Measurements on BiTe (P-3m1) find a formation enthalpy of -34 kJ/mol (298 K, EMF of concentration cells). We ran DFT (PBEsol) on BiTe (space group Fm-3m, #225) and found that its formation energy is -0.07 eV/atom.

We ran DFT (r2SCAN) on Cd5OTe4 (space group I-4m2, #119) and found that its hole mass (harmonic mean over directions) is 0.767 m_e, its shear modulus (Hill average) is 13.20 GPa, its Young's modulus (Hill average) is 36.30 GPa, its elastic constant C11 is 75.86 GPa and its elastic constant C12 is 37.05 GPa.